Simulation summary

Cd4SnO5 (I4/mmm) by MACE-MPA-0 (machine-learned potential) => lowest optical phonon frequency at Γ (imaginary shown as negative) -190.7 cm^-1
Y3ScO6 (R3) by PBEsol => average volume per atom 13.5 Å3/atom
NbPtTe4 (P2/m) by r2SCAN+rVV10 => DOS near EF (about ±0.2 eV) 0.634 states/eV per atom
CH4As2Te (P21/c) by rVV10 => Voigt–Reuss–Hill shear modulus 3.14 GPa, isotropic Young's modulus in the Voigt–Reuss–Hill (VRH) scheme 8.36 GPa, VRH Poisson's ratio 0.331
Mn3Pt5 (P4/mmm) by LDA (remark: not the ground state) => DOS near EF (about ±0.2 eV) 1.067 states/eV per atom, spin polarization near the Fermi level 25.27 %, largest local magnetic moment (spin contribution) 3.518 Bohr magnetons
C10H6Cl2N2O4 (P-1), under biaxial strain of -2% in the (001) plane by rVV10 => strain-induced change in total energy 0.829 meV atom⁻¹, average in-plane stress (tensile positive) -0.652 GPa
PtGe4S3Te2 (I4mm) by SevenNet-0 (machine-learned potential) (remark: without LO-TO splitting) => top zone-centre optical mode 336 cm^-1
Co5Cu3 (R-3m) by r2SCAN => DOS near EF (about ±0.2 eV) 0.698 states/eV per atom, spin polarization near the Fermi level -59.19 %, largest local magnetic moment (spin contribution) 1.932 Bohr magnetons
TiOsFeAl (F-43m), under biaxial strain of +2.4% in the (001) plane by r2SCAN => DOS near EF (about ±0.2 eV) 0.729 states/eV per atom, average Fermi velocity 2.365 10⁵ m/s, spin polarization near the Fermi level -78.97 %, largest local magnetic moment (spin contribution) 1.601 Bohr magnetons, orbital magnetic moment of the most magnetic element 0.089 Bohr magnetons, strain-induced change in total energy 14.30 meV atom⁻¹
ordered Mg0.2Cd0.4Zn0.4O (I-4m2), under biaxial strain of -0.8% in the (001) plane by r2SCAN => median of the energy distribution of optical transitions 6.339 eV, strain-induced change in total energy 0.443 meV atom⁻¹, average in-plane stress (tensile positive) -0.625 GPa
Al4SiC4 (P63mc) by r2SCAN => elastic stiffness c33 408.8 GPa, elastic stiffness c44 121.3 GPa, VRH Poisson's ratio 0.198, longitudinal sound velocity vl (polycrystalline) 10.93 km/s, polycrystalline transverse sound velocity 6.706 km/s, elastic Debye temperature θD 985.7 K
TiMoTaO6 (P-31c), uniaxially strained by +1.5% along [11-20] by HSE06 => largest local magnetic moment (spin contribution) 2.512 Bohr magnetons
Sn2As3O10 (Cm) by PBEsol => DOS near EF (about ±0.4 eV) 0.179 states/eV per atom
COSe (R3m), constrained to the COS lattice by vdW-DF3-opt1 => bulk modulus K 16 GPa
VSnSe4 (C2/m) by rev-vdW-DF2 => DOS near EF (about ±0.2 eV) 0.622 states/eV per atom, spin polarization near the Fermi level 30.61 %, largest local magnetic moment (spin contribution) 0.752 Bohr magnetons
Sc2AsBi (P4/mmm) by r2SCAN => E_form -1.13 eV per atom
Gd2ScO2 (I4/mmm) by PBEsol => calculated band gap 0.00 eV
HfPdAgAl (F-43m) by HISS => bulk modulus K 150 GPa
SnSO3 (P21/m) by LDA => E_form -1.60 eV per atom
Zr4Ni4LiAg (P4/mnc) by SOGGA => average volume per atom 16.0 Å3/atom
V5RhIn2 (P-4m2) by r2SCAN => average volume per atom 15.0 Å3/atom
Pd3CoPtNi5 (Pm) by r2SCAN => total magnetic moment per atom 0.73 Bohr magnetons per atom
Ca2Lu2O5 (P4/mmm) by SOGGA => calculated band gap 1.61 eV
Mg6GeO8 (Fm-3m), under biaxial strain of -0.8% in the (001) plane by PBEsol => average volume per atom 9.8 Å3/atom
Zr3Nb3N4O6 (Amm2) by PBEsol+DMFT => highest long-lived on-site d-electron moment in the paramagnetic (PM) phase 0.344 Bohr magnetons, instantaneous d-shell moment (maximum over sites) 1.502 Bohr magnetons, m*/m_band 1.236
TaAu5 (P4/mmm) by TM => DOS near EF (about ±0.2 eV) 0.455 states/eV per atom
ordered Na0.5Li0.5BC (P-6m2) by r2SCAN => average volume per atom 8.5 Å3/atom
SrMg2Cd6 (Immm) by MACE-MPA-0 (machine-learned potential) => E_form -0.15 eV per atom
CsZn2I5 (C2) by HISS+SOC => calculated min. direct gap 4.239 eV, directional harmonic mean hole mass ⟨1/mh*⟩⁻¹ 0.896 m_0
InBr (Fm-3m) by PBEsol => average volume per atom 34.2 Å3/atom; vs experiment: InBr (Cmcm): volume 32.67 Å³/atom (diffraction)
Mn3Co4 (I4mm) by PBEsol => total magnetic moment per atom 1.71 Bohr magnetons per atom
MgTaCoAu (P4mm), constrained to the MgTaPtAu lattice by r2SCAN => DOS near EF (about ±0.2 eV) 0.746 states/eV per atom, average Fermi velocity 3.229 10⁵ m/s